Calculated properties

SbGaAs2 (R3m)
functional: LDA
formation energy from the elements: 0.07 eV/atom

Ag5CuSn2 (Pm), -0.5% uniaxial strain along [100]
functional: PBEsol
density of states within about 0.2 eV of the Fermi energy: 0.258 states/eV per atom
E(ε) − E(0): 0.121 meV per atom
σ (uniaxial, tension positive): -0.416 GPa

ordered W0.5Mo0.5S2 (P-6m2), +2% uniaxial strain along [1-100]
functional: PBE
calculated band gap: 0.77 eV
observed: unstrained W0.5Mo0.5S2 (alloy, P63/mmc): band gap 1.4 eV (photoluminescence at ambient conditions)

CrSBr, sheet, +1.2% uniaxial strain in its plane, at right angles to a shortest lattice vector
functional: PET-OMat-S (machine-learned potential)
E(ε) − E(0): 1.203 meV per atom
σ2D (uniaxial, tensile positive): 1.122 N/m

ordered Zr0.5Ti0.5N (P4/mmm)
functional: LDA
formation energy from the elements: -2.10 eV/atom

BaPbZr2O6 (P4/mmm)
functional: r2SCAN+rVV10
formation energy from the elements: -3.19 eV/atom

TiSnS4 (P-3m1), +0.8% biaxial strain in the (0001) plane
functional: LDA
E(ε) − E(0): 1.384 meV per atom
average of the two in-plane principal stresses (tension taken as positive): 1.399 GPa

SnGeSi2O8 (C2)
functional: HSE06@PBE
calculated band gap: 5.16 eV